Computed values

VSnNbS6 (Cm) by DFT (LDA) => theoretical energy gap 0.0 eV
In4AlPAs4 (Cm) by PBE0@PBE => theoretical energy gap 1.5 eV
Rb4SiO4 (P-1, #2), under uniaxial strain of -2% in the [100] direction by DFT-PBEsol => theoretical energy gap 2.8 eV
pentaerythritol (C5H12O4), at 4 GPa by DSH => theoretical energy gap 9.3 eV
VCs3O2S2 (Imm2, #44) by DFT-r2SCAN => theoretical energy gap 2.7 eV
HfH2S2 (C2/m) by HSE06+D3(BJ) => theoretical energy gap 2.1 eV
PbTe (Cmcm, #63) by PBE0 => theoretical energy gap 1.0 eV; vs expt.: PbTe (Fm-3m): band gap 0.3 eV (298 K)
BiLa2As (P4/mmm, #123), at 0.5 GPa by DFT-HSE06 => theoretical energy gap 0.0 eV
ZnAg2Sc4Mg (R-3m, #166) by optB86b-vdW => theoretical energy gap 0.0 eV
RuSr2S4 (I4/mmm, #139), at 2 GPa by SCAN+rVV10 => theoretical energy gap 0.0 eV
Ba2BiTaO6 (C2/m), +1.5% uniaxial strain along [001] by evGW0@PBEsol => theoretical energy gap 3.5 eV; vs expt.: Ba2BiTaO6 (R-3): band gap 3.2 eV (film, 40 nm, optical absorption)
AlTi3 (P63/mmc, #194), under +1.8% shear between [1-100] and [0001] by AM05 => theoretical energy gap 0.0 eV; vs expt.: unstrained AlTi3 (P63/mmc): band gap 0 eV (metallic, no gap)
CdI2 (R-3m, #166) by HSE06+D3(BJ) => theoretical energy gap 3.2 eV; vs expt.: CdI2 (P63mc): band gap 3.47 eV (an indirect gap, at an unstated temperature, from the absorption edge)
C7H6N4O (P-1, #2) by r2SCAN+D3(BJ) => theoretical energy gap 2.2 eV
PbBiSbB2O7 (R3) by RS-DDH => theoretical energy gap 3.4 eV
C8H2F4O4 (C2/m) by HSEsol => theoretical energy gap 5.2 eV
ZrSrBaS4 (P21/m, #11) by PBEsol0 => theoretical energy gap 3.9 eV
Cu2SrO2 (I41/amd, #141), (100) plane strained biaxially by +2%, remaining dimensions unchanged by DFT-HSE06 => theoretical energy gap 3.2 eV; vs expt.: Cu2SrO2 (I41/amd): band gap 3.2 eV (p-type)
C4H16Cl4FeN2 (P21/c, #14), at 1 GPa by HSE06+D3(BJ) => theoretical energy gap 3.6 eV
CoB2 (Pmmn, #59) by DFT-PBEsol => theoretical energy gap 0.0 eV
SiC2N4 (Pn-3m) by GW (G0W0 from HSE06) (remark: doubtful: the step to a band edge, which was taken from another method's bands, may not hold here) => theoretical energy gap 6.7 eV
MgRh2CoC (P4/mmm) by PBEsol+DMFT => theoretical energy gap 0.0 eV
Co3Si (P63/mmc), -1.5% uniaxial strain along [1-100] by DFT-HSE06 => theoretical energy gap 0.0 eV; vs expt.: unstrained Co3Si (phase not stated): band gap 0 eV (metallic, no gap)
ordered Hf0.25Ti0.75Se2 (C2/m, #12), biaxial ε∥ = +0.75%, (001) plane by DFT-PBEsol => theoretical energy gap 0.0 eV
rhombohedral AlF3 by HSE06@PBE => theoretical energy gap 10.2 eV; vs expt.: band gap 11.0 eV (approximate value)
Au3AgPd20 (I4/mmm, #139) by TM => theoretical energy gap 0.0 eV
MoS2 (P-6m2, #187), biaxial ε∥ = +3%, (0001) plane by DFT (LDA) => theoretical energy gap 0.5 eV
C5H4N2O2 (P21/m, #11) by r2SCANh => theoretical energy gap 4.0 eV
C5H13Cl3N2Mn (P21) by HSE06+D3 => theoretical energy gap 5.8 eV
CuInS (Pnma, #62) by DFT-HSE06 => theoretical energy gap 0.5 eV
AgCu2In5 (Cm) by DFT-HSE06 => theoretical energy gap 0.0 eV
Zr2TiPd2Ni2As4 (Pm), +1.5% biaxial strain in the (001) plane by DFT-HSE06 => theoretical energy gap 0.0 eV